DFT results

1. monoclinic lithium metazirconate (C2/c): r2SCAN density 4.206 g/cm³, mean distance to the nearest neighbour 2.076 Å, lattice constant a 5.352 Å, lattice constant b 9.037 Å, lattice constant c 5.384 Å, β of the conventional cell 111.8 ° [measured: density 4150 kg/m³ (298 K, theoretical density), a = 5.422, b = 9.022, c = 5.419 Å (neutron powder diffraction, on the paper's own axes)]